CuF$_6$PdSr [P312] by DFT (r2SCAN) → calculated VBM–CBM gap 1.16 eV
Al$_3$Yb [Pm$\bar{3}$m] by DFT (r2SCAN) → calculated VBM–CBM gap 0.00 eV; vs lab value: band gap = 0 eV (a metal, no gap)
MnO$_8$Tc$_2$Tl [C2/m] by hybrid DFT (HSE06) → calculated VBM–CBM gap 0.00 eV
H$_4$K$_2$O$_6$Os [I4/mmm] by DFT (r2SCAN) → calculated VBM–CBM gap 0.47 eV